Calculated properties

compound; symmetry; system; experiment; method; remark; highest phonon wavenumber at q = 0 (without LO–TO splitting) [cm^-1]
YTl2BiSeS3; Pm, no. 6; -; -; DFT (r2SCAN); without LO-TO splitting; 248
argon; P6_3/mmc, no. 194; 3 GPa; -; r²SCAN+D3(BJ); without LO-TO splitting; 150
Ag2AuTlTiS4; P-42m, no. 111; -; -; DFT (PBEsol); without LO-TO splitting; 394
In2BiS; R-3m, no. 166; -; -; PET-OMat-S (machine-learned potential); without LO-TO splitting; 113
ZrW2N3; R32, no. 155; -; -; DFT (PBEsol); without LO-TO splitting; 622
strontium carbonate; R3m, no. 160; -; SrCO3 (Pnma): highest zone-centre phonon = 1546 cm⁻¹ (298 K, Raman spectroscopy); SevenNet-0 (machine-learned potential); without LO-TO splitting; 1379
V2Os; P-3m1; -; -; DFT (PBEsol); without LO-TO splitting; 304
Rh2ZnIn; P4/mmm, no. 123; (110) biaxial strain, ε∥ = +2%, ε⊥ = 0; -; DFT (PBEsol); without LO-TO splitting; 199
Ba2Ta2O7; C2/m, no. 12; -; -; DFT (PBEsol); without LO-TO splitting; 860
NbIrPb; F-43m, no. 216; -; -; optB88-vdW; without LO-TO splitting; 171
Ag2TiSeTe2; Cmc2_1, no. 36; -; -; DFT (PBEsol); without LO-TO splitting; 320
TiSe3; Cmcm; on the lattice of TiS3; -; r²SCAN+D3(BJ); without LO-TO splitting; 340
GaGe2SbSe5; P3m1, no. 156; -; -; rVV10; without LO-TO splitting; 223
Ti4AuAg; Cmmm; -; -; hybrid DFT (HSE06); without LO-TO splitting; 315
InGaAl2Sb4; P-4m2, no. 115; -; -; PBEsol+D3; without LO-TO splitting; 334
MnAlH6; R-3, no. 148; -; -; DFT (PBEsol); without LO-TO splitting; 1849
In2Al2As3Sb; R3m, no. 160; [1-100] axis strained uniaxially by +2%; -; DFT (r2SCAN); without LO-TO splitting; 359
bismuth niobate; C2/c, no. 15; +2% (001) biaxial strain; unstrained BiNbO4 (Pnna): highest zone-centre phonon = 894 cm⁻¹ (powder, Raman scattering at room temperature); DFT (PBEsol); without LO-TO splitting; 748
Ga2NSb; Pmc2_1, no. 26; 6 GPa; -; DFT (r2SCAN); without LO-TO splitting; 606
MgZn3Ge4As8; P1; on the lattice of MgZn3Si4As8; -; hybrid DFT (HSE06); without LO-TO splitting; 336
ordered Cd0.5Hg0.5Te; P-4m2, no. 115; 8 GPa; -; DFT (LDA); without LO-TO splitting; 197
YAuNiGe2; I-4m2, no. 119; -; -; DFT (PBEsol); without LO-TO splitting; 278
ordered Mg0.5Cd0.5Te; Pmc2_1, no. 26; -; -; DFT (r2SCAN); without LO-TO splitting; 253
InGaAl4P2As4; Cm, no. 8; -; -; DFT (r2SCAN); without LO-TO splitting; 434